Computed values

GGA-PBEsol run on GdMnRuGe₂ (gadolinium manganese ruthenium germanide) (I-4m2), (001)-plane biaxial strain: +2% finished: lattice constant a = 4.087 Å, lattice constant c = 10.39 Å, density = 8.774 g/cm³, mean distance to the nearest neighbour = 2.583 Å, shortest distance from Gd to its first shell of neighbours = 3.155 Å, longest distance from Gd to its first shell of neighbours = 3.305 Å
r2SCAN meta-GGA run on MnP-type NiSi (Pnma) finished: lattice constant a = 5.092 Å, lattice constant b = 3.357 Å, lattice constant c = 5.566 Å, density = 6.059 g/cm³, mean distance to the nearest neighbour = 2.264 Å, shortest distance from Ni to its first shell of neighbours = 2.264 Å [measured: a = 5.178, b = 3.331 Å (orthorhombic Pnma, Pnma setting, powder XRD, on the paper's own axes), density = 5.927 g/cm³ (X-ray)]
r2SCAN meta-GGA run on FeZn₂Al₆ intermetallic (P-62m), (0001)-plane biaxial strain: -0.5% finished: lattice constant a = 7.054 Å, lattice constant c = 3.018 Å, density = 4.449 g/cm³, mean distance to the nearest neighbour = 2.512 Å, shortest distance from Fe to its first shell of neighbours = 2.420 Å, longest distance from Fe to its first shell of neighbours = 2.567 Å
r2SCAN meta-GGA run on Y₄Rh₃Pt intermetallic (P4/mmm) finished: lattice constant a = 4.844 Å, lattice constant c = 6.904 Å, density = 8.811 g/cm³, mean distance to the nearest neighbour = 2.970 Å, shortest distance from Y to its first shell of neighbours = 2.967 Å, longest distance from Y to its first shell of neighbours = 2.981 Å
r2SCAN meta-GGA run on LaZn₂GeC (Cmcm), (001)-plane biaxial strain: +1.6% finished: lattice constant a = 4.013 Å, lattice constant b = 12.36 Å, lattice constant c = 7.202 Å, density = 6.589 g/cm³, mean distance to the nearest neighbour = 2.255 Å, shortest distance from C to its first shell of neighbours = 1.974 Å
r2SCAN meta-GGA run on Y₂PdMn₃Ga₄ intermetallic (P-4m2) finished: lattice constant a = 4.194 Å, lattice constant c = 10.59 Å, density = 6.492 g/cm³, mean distance to the nearest neighbour = 2.632 Å
HSE06 hybrid DFT run on Al2InAs3 (Cmc21), +1.5% uniaxial strain along [001] finished: lattice constant a = 12.27 Å, lattice constant b = 7.088 Å, lattice constant c = 6.842 Å, density = 4.393 g/cm³, mean distance to the nearest neighbour = 2.490 Å, shortest distance from In to its first shell of neighbours = 2.641 Å
HSE06+D3 run on C4H4Cl2 (P-1), at 1.5 GPa finished: lattice constant a = 3.950 Å, lattice constant b = 5.336 Å, lattice constant c = 11.65 Å, density = 1.677 g/cm³, mean distance to the nearest neighbour = 1.207 Å, shortest distance from H to its first shell of neighbours = 1.080 Å